First-principles data

Within PBEsol, tetragonal URu2Si2 (space group I4/mmm) (remark: not the ground state) is found to have a magnetic moment per atom of 0.3 μ_B/atom.
Within PBE+U, triclinic Na2Ni5Ge4O14 (space group P-1) is found to have a magnetic moment per atom of 0.1 μ_B/atom.
L12 MnPt3 (space group Pm-3m) (spins parallel) was studied in r2SCAN+SOC, where its magnetic moment per atom equals 1.1 μ_B/atom. When MnPt3 (Cu3Au type, Pm-3m) is measured, the saturation moment per atom is 1.03 μB (77 K).
Within AM05, orthorhombic ZnFeO2 (space group Pmmm) is found to have a magnetic moment per atom of 0.0 μ_B/atom.
Within LDA, trigonal MnCo3Ga2 (space group P-3m1) (at 1.5 GPa) is found to have a magnetic moment per atom of 0.7 μ_B/atom.
tetragonal FeV2Si2 (space group P4/mbm) was studied in r2SCAN, where its magnetic moment per atom equals 0.6 μ_B/atom.
ZrMn6GaSn5 (space group P-6m2) was studied in optB88-vdW, where its magnetic moment per atom equals 1.0 μ_B/atom.
Within PBEsol, hexagonal TiCoGe (space group P-62m) (+1.6% uniaxial strain along [0001]) is found to have a magnetic moment per atom of 0.0 μ_B/atom.
Within HLE17, ilmenite nickel titanium oxide (space group R-3) (at 4 GPa) is found to have a magnetic moment per atom of 0.4 μ_B/atom. In the lab, NiTiO3 (R-3) at ambient pressure shows a saturation moment per atom of 0.446 μB (in a saturating field, 1.5 K, pulsed-field magnetisation).
tetragonal FePt2Zn (space group P4/mmm) (+2.4% biaxial strain in the (001) plane, other dimensions held) was studied in LDA, where its magnetic moment per atom equals 0.9 μ_B/atom.
cubic ordered RhCoHgAl0.75Ga0.25 (space group P-43m) (at 1.5 GPa) was studied in r2SCAN, where its magnetic moment per atom equals 0.3 μ_B/atom.
spinel nickel germanate was studied in SCAN, where its magnetic moment per atom equals 0.6 μ_B/atom.